rock-salt GeC (Fm-3m)
functional: vdW-DF-cx
remark: doubtful: it includes the strain energy of another functional's geometry
formation enthalpy: 1.1 eV/atom

trigonal ordered MoS$_{0.25}$SeTe$_{0.75}$ (P3m1, trigonal)
functional: PET-OMat-S+D3(BJ) (machine-learned potential)
minimum optical phonon frequency ω$_{min}$ at the Γ point (imaginary modes negative): 18.04 cm-1

monoclinic GePdPtSi (P2$_{1}$/m, monoclinic), -0.5% biaxial strain in the (100) plane
functional: CHGNet 0.3.0 (machine-learned potential)
total energy per atom referenced to zero strain: 0.226 meV atom⁻¹
mean in-plane normal stress in the tension-positive convention: -0.420 GPa

hexagonal Ni$_{6}$Si$_{6}$Zr (P6/mmm, hexagonal), +0.75% uniaxial strain along [0001]
functional: r²SCAN
volume: 12 Å³ per atom

ZrHfO4 (P-4m2), on the lattice of ZrTiO4
functional: GGA-PBE
calculated electronic band gap: 4.4 eV

tetragonal NbO$_{4}$Ti (I$\bar{4}$m2, tetragonal)
functional: LDA
formation enthalpy: -3.2 eV/atom

Sr2Zr2O3Te3 (Pmmm)
functional: GGA-PBE
calculated electronic band gap: 0.0 eV

ScAlO3 (Cm), on the lattice of InAlO3
functional: GGA-PBEsol
average distance from each atom to its closest neighbor: 1.901 Å
average first-shell bond length around the Sc site: 2.138 Å

hexagonal HfN (P6$_{3}$/mmc, hexagonal)
functional: RPBE
density of electronic states g(E) within roughly 0.2 eV on either side of the Fermi level: 0.266 states/eV per atom

cubic PbSrHfNbO6 (F-43m), -1.5% biaxial strain in the (001) plane
functional: GGA-PBEsol
calculated electronic band gap: 0.0 eV

cubic RbCu3HfSe4 (P-43m)
functional: GGA-PBEsol
formation enthalpy: -0.5 eV/atom

Cd4TeS3 (P-43m), +2.4% uniaxial strain along [111]
functional: GGA-PBEsol
CBM effective mass: 0.08 m0

orthorhombic Hf$_{2}$O$_{8}$SnZr (Pmm2, orthorhombic)
functional: rSCAN
CBM effective mass: 0.47 m0

rhombohedral Li$_{3}$S$_{3}$Sb (R3c, rhombohedral)
functional: PET-OMAD-S (machine-learned potential)
remark: without LO-TO splitting
ω$_{max}$(Γ): 419 cm-1

orthorhombic ordered Mg$_{0.5}$Zn$_{0.5}$O (Pmn2$_{1}$, orthorhombic)
functional: r²SCAN+rVV10
volume: 12 Å³ per atom

trigonal AlAsIn$_{2}$Sb$_{2}$ (P3m1, trigonal), +1% biaxial strain in the (0001) plane
functional: GGA-PBEsol
volume: 31 Å³ per atom

2H-Se$_{2}$W, -1.5% uniaxial strain along [0001]
functional: GFN1-xTB (tight binding)
total energy per atom referenced to zero strain: 1.083 meV atom⁻¹
tension-positive uniaxial stress: -1.268 GPa

tetragonal ordered HgCl$_{0.5}$I$_{0.5}$ (I4mm, tetragonal), +3% uniaxial strain along [110]
functional: rev-vdW-DF2
remark: without LO-TO splitting
ω$_{max}$(Γ): 235 cm-1

tetragonal Fe$_{2}$Ni$_{9}$Pt (P4/mmm, tetragonal), +1% uniaxial strain along [100]
functional: LDA
magnetization M: 0.9 μ_B/atom

monoclinic ordered Ta$_{0.25}$Nb$_{0.75}$P (C2, monoclinic)
functional: GGA-PBEsol
unit-cell edge length a: 4.693 Å
b-axis length: 11.28 Å
c lattice constant: 4.693 Å
crystal density: 7.800 g/cc
average distance from each atom to its closest neighbor: 2.515 Å
β (conventional cell): 90.08 deg

rhombohedral AgCl$_{6}$LiTc (R3, rhombohedral)
functional: LDA
density of electronic states g(E) within roughly 0.2 eV on either side of the Fermi level: 0.982 states/eV per atom

rhombohedral C$_{2}$CrTa (R$\bar{3}$m, rhombohedral), spins ferromagnetic
functional: GGA-PBE
magnetization M: 0.4 μ_B/atom

hexagonal ordered Ta$_{0.5}$Nb$_{0.5}$N (P$\bar{6}$2m, hexagonal)
functional: SevenNet-0 (machine-learned potential)
second-order elastic constant C$_{44}$: 145.6 GPa
ν$_{H}$: 0.299
polycrystalline longitudinal sound velocity: 6.823 km/s
aggregate shear-wave velocity V$_{S}$: 3.654 km/s
elastic-constant Debye temperature T$_{D}$: 546.0 K

Sn2ZrTiS8, sheet
functional: GGA-PBE
EA: 6.3 eV

trigonal ordered Ga$_{0.5}$Al$_{0.5}$Sb (P3m1, trigonal)
functional: r²SCAN+rVV10
volume: 29 Å³ per atom

cubic Li$_{2}$O (Fm$\bar{3}$m, cubic), +2.4% biaxial strain in the (001) plane
functional: rigid-ion Morse (force field)
remark: without LO-TO splitting
ω$_{max}$(Γ): 531 cm-1
lab value: unstrained Li2O (antifluorite, Fm-3m): highest zone-centre phonon = 520 cm⁻¹ (powder, Raman spectroscopy)

SrCaCu2O4 (P4/mmm)
functional: SevenNet-l3i5 (machine-learned potential)
minimum optical phonon frequency ω$_{min}$ at the Γ point (imaginary modes negative): 105.3 cm-1

spinel Cr$_{2}$MgO$_{4}$
functional: CHGNet 0.3.0 (machine-learned potential)
remark: not the ground state
incompressibility: 125 GPa
lab value: bulk modulus = 189 GPa (spinel)

rhombohedral AgCuNi$_{4}$Sn$_{2}$ (R$\bar{3}$m, rhombohedral), -0.75% biaxial strain in the (10-10) plane
functional: GGA-PBEsol
density of electronic states g(E) within roughly 0.2 eV on either side of the Fermi level: 0.582 states/eV per atom

hexagonal GaO$_{3}$Sc (P6$_{3}$/mmc, hexagonal)
functional: r²SCAN
crystal density: 4.873 g/cc
average distance from each atom to its closest neighbor: 1.972 Å
unit-cell edge length a: 3.297 Å
c lattice constant: 11.77 Å
shortest interatomic distance involving Ga: 1.904 Å

TiSi3O8 (P3)
functional: r²SCAN
remark: doubtful: it includes the strain energy of another functional's geometry
formation enthalpy: -3.1 eV/atom

tetragonal HfO$_{2}$ (P4$_{2}$/nmc, tetragonal)
functional: GGA-PBE
remark: without LO-TO splitting
ω$_{max}$(Γ): 651 cm-1
lab value: HfO2 (monoclinic, P21/c): highest zone-centre phonon = 774 cm⁻¹ (highest Raman-active mode, Raman spectroscopy)